Calculations on the (1 0 1) facet of magnesium platinum silicide (MgPtSi) [No. 62] with DFT (r2SCAN) yield a specific surface energy of 1.18 J m-2.
Calculations on In2SrSiSeS5 [No. 144] with HSE06+D3 yield a calculated lowest direct bandgap of 2.73 eV and a crystallographic density Dx of 4.12 g/cm^3.
With DFT (r2SCAN), we obtain for Zn3SeS2 [No. 44] a magnetic moment per atom of 0.00 μB/atom.
With r2SCANh, we obtain for KPbBiTeO6 [P21] a magnetic moment per atom of 0.00 μB/atom.
Calculations on GdSi62N [No. 160] with hybrid DFT (HSE06) yield a calculated bandgap of 0.60 eV.
With DFT (r2SCAN), we obtain for lithium indium sulfide (LiInS2) [No. 141] an average volume per atom of 19.0 Å³ per atom. As measured, LiInS2 (Pna21) has a volume of 22.43 Å³/atom (diffraction).
Calculations on sodium aluminum telluride (Na3AlTe3) [No. 12] with r2SCAN+rVV10 yield a crystallographic density Dx of 3.40 g/cm^3 and a cohesion energy of 3.03 eV atom⁻¹.
With DFT (r2SCAN), we obtain for the (3 3 1) facet of nickel germanide (NiGe2) [No. 225] (no spin) a workfunction of 4.65 eV.
Calculations on CdSc2Ga4TiO12 [P-1] with r2SCAN, of the electrons alone, at long wavelengths yield a double refraction of 0.095 and a refr. index of 2.022.
With DFT (r2SCAN), we obtain for the (1 0 0) facet of cesium ruthenium iridium arsenide (CsRuIr3As4) [No. 28] a workfunction of 2.00 eV.
Calculations on magnesium iridium silicide (MgIrSi) [No. 62] with DFT (r2SCAN) yield a heat of formation of -0.76 eV atom⁻¹.
Calculations on the (001) surface of Y2ThNi2 [Immm] (no spin) with DFT (r2SCAN) yield a workfunction of 2.87 eV.